At the DFT-HSE06 level, the point defect Cd_Bi in bismuth platinate (Bi2Pt2O7) (Fd-3m, no. 227) (1 out of 8) (remark: doubtful: it includes the strain energy of another functional's geometry) shows a ΔE_sub of 0.29 eV. At the r2SCAN-L level, Nb4Se3S5 (Cm, no. 8) shows a density of states N(E) averaged over approximately EF ± 0.4 eV of 0.547 states/eV per atom. At the DFT-HSE06 level, the WFe2Ni (1 0 0) surface (I-4m2, no. 119) (5.4 Å thick film) shows a density of states N(E) averaged over approximately EF ± 0.2 eV of 0.366 states/eV per atom, a DOS spin polarization near EF of -19.83 % and a largest on-site spin moment of 3.323 μ_B. According to DFT-HSE06, the neutral point defect v_Zn (site 3 of 3) in Hf6CuZn5 (C2/m, no. 12) (supercell of 24 atoms) has a density of states N(E) averaged over approximately EF ± 0.4 eV of 0.592 states/eV per atom. According to DFT-r2SCAN, the point defect Ag_Mg in K2MgC2O6 (R-3m, no. 166) (1 out of 4) has a unit-cell parameter a of 5.196 Å, a c of 17.39 Å, a doped-site bond distance d_avg, averaged over the 6 nearest neighbours of 2.329 Å and a relative change in volume per atom of 2.894 %. At the DFT-r2SCAN level, a (001) surface slab of Co2Pt (thickness ≈ 11 Å) (remark: doubtful) shows a DOS spin polarization near EF of -69.52 %. At the r2SCAN+SOC level, the Mg6La2Ge3 (10-10) surface (P-62m, no. 189) (21.3 Å thick film) shows a workfunction of 3.74 eV. According to PBEsol+DMFT, H substituting for O (4-fold site) in CaCu2O3 (Pmmn) (16.7% H) has a maximum long-time d-shell magnetic moment in the paramagnetic phase of 0.639 μ_B and an instantaneous d-shell moment (maximum over sites) of 0.930 μ_B. According to DFT-r2SCAN, the (010) surface of V3W2Mo3 (Immm) (8.7 Å film) has a density of states N(E) averaged over approximately EF ± 0.2 eV of 0.690 states/eV per atom. At the DFT-PBEsol level, CoAlGe (P4/nmm, no. 129) shows a volume of 13.9 A^3/atom. At the DFT-r2SCAN level, the neutral point defect v_Pb (site 2 of 2) in Mg2Pb3S5 (C2/m, no. 12) (40-atom cell, chemical potentials of the pure elements) shows a formation enthalpy of 2.20 eV. According to DFT-r2SCAN, the point defect Fe_W in strontium tungsten oxide (SrWO4) (C2/c, no. 15) (1 out of 4) has a unit-cell parameter a of 7.607 Å, a unit-cell parameter b of 12.03 Å, a c of 5.381 Å, a doped-site bond distance d_avg, averaged over the 4 nearest neighbours of 1.646 Å and a relative change in volume per atom of -1.134 %. According to DFT (LDA), tetragonal potassium azide has a volume of 14.7 A^3/atom. Experimentally, KN3 (I4/mcm) has a volume of 16.62 Å³/atom (diffraction). According to HSE06+D3, an isolated sheet of Mo3S3SeTe2 (Cm, no. 8) (1 ML) (remark: doubtful) has an effective mass of electrons of 0.65 m_e. According to DFT (LDA), zinc orthosilicate (Zn2SiO4) (I-42m, no. 121) has a calculated energy band gap of 2.60 eV. In experiments on Zn2SiO4 (willemite, R-3), the band gap is 5.4 eV. According to optB88-vdW, the Ti6Ru5Ir (0 0 1) surface (Immm, no. 71) (6.5 Å thick film) has a density of states N(E) averaged over approximately EF ± 0.2 eV of 0.824 states/eV per atom. According to DFT-r2SCAN, a neutral Al interstitial in Ga2AlP3 (Cm) (36-atom cell) has a largest host-atom relaxation distance of 0.119 Å. At the DFT-r2SCAN level, the Pt3Ni4 (0 1 0) surface (Immm, no. 71) (8.9 Å thick film) shows a density of states N(E) averaged over approximately EF ± 0.2 eV of 0.909 states/eV per atom, a DOS spin polarization near EF of -63.92 % and a largest on-site spin moment of 1.052 μ_B. At the DFT (LDA) level, the neutral point defect Ge_i in Hf3Ti2Ge3 (P6_3/mcm, no. 193) (supercell of 32 atoms) shows a density of states N(E) averaged over approximately EF ± 0.4 eV of 0.558 states/eV per atom. At the DFT-PBEsol level, the Mg5TiIr6 (0 0 1) surface (Immm, no. 71) (19.5 Å thick film) shows a workfunction of 4.17 eV. According to MGGAC, the TiNb (0 0 1) surface (P4/nmm, no. 129) (6.4 Å thick film) has a workfunction of 3.42 eV. At the DFT (LDA) level, the (010) surface of CuInGa3 (P21/m) (7.8 Å film) (remark: doubtful: it includes the strain energy of another functional's geometry) shows an E_surf of 0.83 J/m². According to DFT-PBEsol, the Ba2LaRhO6 (1 1 0) surface (Fm-3m, no. 225) (6.0 Å thick film) has a largest on-site spin moment of 0.818 μ_B. At the DFT-PBEsol level, the point defect P_As in RuPdAs (F-43m, no. 216) (1 out of 16) shows a density of states N(E) averaged over approximately EF ± 0.4 eV of 0.484 states/eV per atom.